Simulation summary

GeSe4Zn2 (I-4, no. 82) / DFT-r2SCAN / ρ: 5.15 g cm⁻³ / decomposition energy ΔE_d (compound minus competing phases): 16 meV per atom / E_coh: 3.03 eV/atom
Cs3H(SH)2 (C2/m) / DFT-HSE06 / calculated band-gap energy: 4.01 eV
BeGeN2 (I-42d) / DFT-HSE06 / calculated band-gap energy: 4.46 eV [experimental value: BeGeN2 (Pmc21): band gap 4.9 eV (powder, diffuse reflectance)]
CsCl-type BrTl (Pm-3m, no. 221) / DFT-r2SCAN / ρ: 7.39 g cm⁻³ / E_coh: 2.68 eV/atom [experimental value: density 7.57 g/cm³ (single crystal, 293 K), cohesive energy 2.4 eV per atom]
AlGaPt (F-43m, no. 216), wavelength: 633, thickness: 10 / DFT-PBEsol / mean absorption cross section per unit volume of a small sphere in water at wavelengths from 700 to 1350 nm: 1.6 μm² per μm³ / imaginary part of the interband dielectric function averaged over 800–2500 nm: 21.8
Hf2NaS4 (P2/m, no. 10) / DFT-r2SCAN / total magnetic moment per atom: 0.00 μB/atom
PPdS4Tl (P4_2/mcm, no. 132), element: Tl / a learned potential, harmonic, on a structure that the potential relaxed and DFT didn't / minimum optical mode frequency at Γ from a machine-learning force field (MLFF, imaginary modes negative): 25 cm⁻¹ / ML-potential frequency of the top Gamma-point phonon excluding the LO shift: 622 cm⁻¹ / minimum phonon frequency over cell-doubling q-points with a machine-learned interatomic potential (negative values denote imaginary frequencies): -11 cm⁻¹ / phonon ω_max (MLIP): 625 cm⁻¹
HK (Fm-3m, no. 225) / rev-vdW-DF2 / heat of formation: -0.28 eV/atom [experimental value: formation enthalpy -57.9 kJ/mol, or -0.3 eV/atom (NaCl type, 298 K)]
O11Se2Ta2 (R-3m, no. 166) / r2SCAN+rVV10 / ρ: 5.43 g cm⁻³ / decomposition energy ΔE_d (compound minus competing phases): 37 meV per atom / E_coh: 5.32 eV/atom
beta-Ta2H (C222) / DFT-r2SCAN / phonon-limited resistivity at 300 K along the most conductive direction (r2SCAN): 11.04 μΩ·cm
Rb2HgCl4 (P4/mmm) / r2SCAN+rVV10 / ρ: 3.66 g cm⁻³ / decomposition energy ΔE_d (compound minus competing phases): 75 meV per atom / E_coh: 2.73 eV/atom
MnFeN2 (P4/mmm) / DFT-r2SCAN (remark: the magnetic order is undecided) / maximum local moment m_max: 3.30 μB / magnetic polarization J: 0.01 T / Fermi-level spin polarization magnitude: 56 % / energy of the lowest non-ferromagnetic order relative to the ferromagnetic state: -70 meV per magnetic atom
Mg4Pt3Sb4 (P-43m, no. 215) / r2SCAN, for the best-conducting or the mean polarisation / E_pl of the lowest plasmon mode (best-conducting or average polarization): 15.45 eV
PbSnTe2 (R-3m, no. 166) / DFT-HSE06 / calculated E_g (direct): 0.66 eV
AsNbP (C2/m, no. 12) / DFT-r2SCAN / total magnetic moment per atom: 0.00 μB/atom
CdO4Rb2Ti (I-4, no. 82) / DFT-HSE06 / calculated band-gap energy: 4.55 eV